Computed values

In the lab, Ta4AlC3 (P63/mmc) shows a shear modulus of 132 GPa, a Young's modulus of 324 GPa (β, 413 MAX phase) and a Poisson's ratio of 0.23 (β). We ran PBE0 on Ta4AlC3 (#194) and found that its isotropic shear modulus is 160 GPa, its isotropic Young's modulus is 398 GPa, its isotropic Poisson's ratio is 0.241, its elastic constant C11 is 471 GPa, its elastic constant C12 is 172 GPa and its elastic constant C13 is 162 GPa. When CdSb (cadmium monoantimonide) (#61) is calculated with r2SCAN+rVV10, the bulk modulus is 50 GPa.